{"formula": "Zr3Te2S", "sg": "R32, no. 155", "case": "ε_biax = +0.8% in the (0001) plane", "xc": "BLYP", "atomic volume [Å^3/atom]": 23.8}
{"formula": "WRe3", "sg": "Pmma", "xc": "PET-OMAD-S (machine-learned potential)", "atomic volume [Å^3/atom]": 15.0}
{"formula": "fcc Ca", "case": "at 4 gigapascals", "xc": "MEAM (force field)", "atomic volume [Å^3/atom]": 37.3, "experimental value": "Ca (Fm-3m) at ambient pressure: volume 43.63 Å³/atom (299 K, diffraction)"}
{"formula": "ordered Sc0.5In0.5N", "sg": "P4/mmm, no. 123", "case": "-0.5% uniaxial deformation along [001]", "xc": "PET-MAD-S 1.6 (machine-learned potential)", "atomic volume [Å^3/atom]": 12.0}